- Bi1 O2 Sr2 Te3 Y1 (Cm, No. 8): HSE12s theoretical band gap 2.40 eV
- ordered Au2Zn0.5Cd0.5O4 (F-43m, No. 216): hybrid DFT (HSE06) (remark: doubtful: the cells may be in different spin or electronic states, so their differences needn't come from the stated change) theoretical band gap 0.00 eV
- Au2 Ge1 O4 Sr1 (I222, No. 23), -3% uniaxial strain along [010], other dimensions held: revPBE0 theoretical band gap 1.96 eV
- Br6 Mg1 Ti1 (R-3, No. 148): hybrid DFT (HSE06) theoretical band gap 2.30 eV
- Ag1 Al3 Ni1 Pt1 Zr3 (P-6, No. 174): HISS theoretical band gap 0.00 eV
- C6H6In2F2Se4 (P-1, No. 2), at 1 GPa: HSE06+D3 theoretical band gap 3.75 eV
- TeO3 (tellurium trioxide) (P6322, No. 182): SCAN theoretical band gap 0.74 eV [experiment: TeO3 (VF3-type rhombohedral (phase I, beta-TeO3), R-3c): band gap 3.25 eV (powder)]
- Ag1 Ru7 (Fmm2, No. 42), on the lattice of Co7Ag: DFT (PBEsol) theoretical band gap 0.00 eV